| formula | space group | case | theory | remark | result | experiment |
|---|---|---|---|---|---|---|
| Co2YBSi | I4mm, no. 107 | - | PBEsol | - | lowest optical phonon at the zone centre (negative if imaginary) 189.3 cm⁻¹; resistivity from phonons at 300 K (in the basal plane) 18.43 μΩ cm; resistivity from phonons at 300 K (along c) 7.178 μΩ cm; electron-phonon coupling constant λ 0.241; electrons' mean free path at 300 K 10.12 nm | - |
| Heusler GaMnCo2 | Fm-3m, no. 225 | +0.8% strain applied along the [110] axis | PBEsol | without LO-TO splitting | highest zone-center phonon 272 cm⁻¹ | GaMnCo2 (Fm-3m): highest zone-centre phonon = 260 cm⁻¹ (film, room-temperature infrared reflectance and transmittance) |
| Al3NP2 | Imm2, no. 44 | - | PBEsol | - | transverse speed of sound in a polycrystal 4.653 km/s; elastic Debye temperature 606.8 K | - |
| W2BaK2O8 | R-3m, no. 166 | - | CHGNet 0.3.0 (machine-learned potential) | - | elastic constant C44 0.92 GPa; highest zone-centre vibration of the computed cell 864.1 cm⁻¹; Poisson's ratio (Hill average) 0.415; longitudinal speed of sound in a polycrystal 2.342 km/s; transverse speed of sound in a polycrystal 0.890 km/s; elastic Debye temperature 113.1 K | - |
| SnOs | P213, no. 198 | - | WC | - | volume 17 Å³ per atom | - |
| CuPtW | P4/nmm, no. 129 | - | HSE06 | doubtful: it includes the strain energy of another functional's geometry | formation energy -0.2 eV per atom | - |
| FePt | Pmma | - | LDA | - | density of states within about 0.4 eV of the Fermi level 0.945 states/eV per atom; largest spin moment on one atom 2.689 μB | FePt (CuAuI type, P4/mmm): ordered moment = 2.8 μB (for Fe, 300 K, ordered, moment parallel to c, neutron diffraction) |
| brownmillerite Sr2In2O5 | Ima2 | -2.4% biaxial strain in the (100) plane | MACE-MPA-0 (machine-learned potential) | - | volume 16 Å³ per atom | unstrained Sr2In2O5 (Ima2): volume = 15.46 Å³/atom (diffraction) |
| CuAu3 | Pm-3m, no. 221 | -4.5% strain applied along the [111] axis | r2SCAN | doubtful | density of states within about 0.2 eV of the Fermi level 0.280 states/eV per atom; mean Fermi velocity 9.714 10⁵ m/s; energy relative to the unstrained cell 10.35 meV/atom | - |
| Ni2Mo | P6/mmm, no. 191 | - | r2SCAN | - | lattice constant a 4.069 Å; lattice constant c 2.513 Å; density 9.832 g/cm³; mean distance to the nearest neighbour 2.404 Å | - |
| Ag2Ir2Ca3BaN2 | Fmmm, no. 69 | - | LAK | doubtful: it includes the strain energy of another functional's geometry | formation energy -0.5 eV per atom | - |
| Ni5Ag | Pmmm, no. 47 | - | optB88-vdW | - | magnetic moment 0.4 μB per atom | - |
| chalcopyrite beryllium silicon nitride | I-42d, no. 122 | (110) plane strained biaxially by -1% | r2SCAN | - | lattice constant a 4.041 Å; lattice constant c 8.038 Å; density 3.295 g/cm³; mean distance to the nearest neighbour 1.736 Å; shortest distance from Si to its first shell of neighbours 1.732 Å; longest distance from Si to its first shell of neighbours 1.737 Å | unstrained BeSiN2 (wurtzite, P63mc): density = 3.24 g/cm³ (X-ray density) |
| ordered Hf0.5Ti0.5Al | P4/mmm, no. 123 | - | optB88-vdW | - | elastic Debye temperature 392.8 K | - |
| Ir2VW | P4/mmm, no. 123 | - | PET-OMat-S (machine-learned potential) | - | volume 15 Å³ per atom | - |
| Zr4CuAg | P4/mmm | - | rMS-RPBEl | - | density of states within about 0.2 eV of the Fermi level 0.626 states/eV per atom | - |